Simulation summary

- PtPdF8 (C2), (100) surface, 13.5 Å slab: DFT-LDA (remark: doubtful: it includes the strain energy of another functional's geometry) E_surf 0.70 J/m2
- HfSnO4 (Cmmm), (100) surface, 6.8 Å slab: DFT-LDA calculated minimum vertical band gap 1.776 eV
- fcc elemental silver, (001) surface, 10.4 Å slab: DFT-LDA vacuum work function 4.62 eV [experiment: work function = 4.64 eV (fcc, single crystal, (001) face)]
- Pb6SSe3Te2 (P3m1), In(Pb) (site 6 of 6), 1 in every 18 substituted: AM05 (remark: doubtful: the moment doesn't fit the electron count, so bands are partly filled on this k-mesh) net spin magnetic moment per cell 0.540 μ_B, highest spin moment of any atom 0.122 μ_B
- HfTiN2 (P4/mmm), neutral Ti vacancy, under +2% of biaxial strain in the (001) plane, 32-atom cell, from the pure elements: GGA-PBEsol ΔE_f 2.83 eV
- hexagonal magnesium diboride: DFT-LDA heat of formation -0.16 eV atom⁻¹ [experiment: formation enthalpy = -55.66 kJ/mol (calorimetry)]
- rock-salt tin arsenide (Fm-3m), Sn(As)^0, cell size N_atoms = 32: GGA-PBEsol average DOS within approximately ±0.4 eV of the Fermi level 0.374 states/eV per atom
- Si5C4Ge (Cm), V(C)^0 (site 1 of 2), 30-atom supercell, referenced to the pure elements: GGA-PBEsol (remark: doubtful: it relaxed to a cell whose proportions differ from the given one's by over 8%) ΔE_f 2.06 eV
- Y4Hf3ZrO14 (R-3m): HSE06@PBE calculated band-gap energy 4.86 eV
- In2AlP3 (Cc): GGA-PBEsol cell parameter a 7.014 angstrom, lattice parameter b 12.16 angstrom, lattice parameter c 7.012 angstrom, volumetric mass density 4.113 g/cm^3, mean nearest-neighbour (NN) spacing 2.423 angstrom, interaxial angle β in the conventional cell 109.4 deg
- KNaAu2S2 (Amm2): GGA-PBE G_Hill 4.52 GPa, E_VRH 11.89 GPa, ν_H 0.316, longitudinal sound speed in the polycrystalline material 1.803 km s⁻¹, speed of sound (shear waves, polycrystal) 0.935 km s⁻¹, θ_D^el 102.8 K
- Pd3PtGe4 (Pm): GGA-PBE average DOS within approximately ±0.4 eV of the Fermi level 0.295 states/eV per atom, enthalpy of mixing ΔH_mix from the Pnma end members PtGe and PdGe -7.778 meV per atom